First-principles data

DFT-r2SCAN gives SrHf2ZrN4 in R-3m a magnetization M of 0.00 Bohr magnetons per atom.
DFT-HSE06 predicts that Tl2Ca2O5 in Cmc21 has a magnetization M of 0.00 Bohr magnetons per atom.
DFT-r2SCAN gives a (001) slab of TmCu3I3Cl3 in C2/m an E_surf of 0.02 J m-2.
a hybrid's calculation of manganese's light (HSE06 ΔSCF on r2SCAN+U's structure, scaled to measurement) predicts that ordered Sr0.5Ca0.5O in P4/mmm has a Mn²⁺ emission energy of 2.18 eV.